Calculated properties

[LC-ωPBE] SrIn2O4 (Pnma), on the r2SCAN structure: theoretical band gap = 8.80 eV [expt.: band gap 3.6 eV (tunnel structure)]
[optB86b-vdW] zirconium orthogermanate (ZrGeO₄) (I4₁/a, #88): theoretical band gap = 3.89 eV
[r²SCANh] karrooite (magnesium dititanate): theoretical band gap = 4.20 eV [expt.: band gap 3.6 eV (298 K)]
[r²SCAN0] CsNbB₂O₆ (Pmn2₁, #31), r2SCAN-optimized structure: theoretical band gap = 5.92 eV
[LAK] BaAg₂SnS₄ (I222, #23): theoretical band gap = 1.09 eV [expt.: band gap 1.77 eV (powder, UV-Vis-NIR diffuse reflectance)]
[PBE0] LiCa₃OsO₆ (R-3c, #167): theoretical band gap = 3.50 eV
[B3LYP] CdI2-type hafnium(IV) telluride (remark: it relaxed far from the starting structure): theoretical band gap = 0.98 eV
[MS2] tetragonal lanthanum oxide chloride (P4/nmm, #129): theoretical band gap = 4.52 eV
[r²SCANh] cubic calcium titanium trioxide (Pm-3m, #221): theoretical band gap = 3.18 eV [expt.: CaTiO3 (orthorhombic perovskite, Pnma): band gap 3.46 eV]
[DD-RSH-CAM with spin-orbit coupling] rhombohedral tetracesium lead hexabromide, based on the r²SCAN-rVV10 crystal structure: theoretical band gap = 5.45 eV [expt.: optical gap 3.6 eV (powder, 295 K, diffuse reflectance)]
[RPBE] cubic BaSnO3 (Pm-3m): theoretical band gap = 0.23 eV [expt.: band gap 3.15 eV (powder, diffuse reflectance)]
[PBE0] NASICON-type RbTi₂(PO₄)₃: theoretical band gap = 5.24 eV
[r²SCANh] RbAg₂SbS₄ (P3₂21, #154), based on the r²SCAN-rVV10 crystal structure: theoretical band gap = 1.67 eV
[an optimally tuned hybrid] Ca₅(BO₃)₃F (Cm, #8), r2SCAN-optimized structure: theoretical band gap = 7.80 eV
[G0W0 from PBE] delafossite silver indium oxide, r2SCAN-optimized structure: theoretical band gap = 1.55 eV [expt.: band gap 2.05 eV (3-layer polytype, powder, diffuse reflectance)]
[PBEsol] chromium heminitride (Cr₂N) (P-31m, #162): theoretical band gap = 0.00 eV [expt.: band gap 0 eV (metallic, no gap)]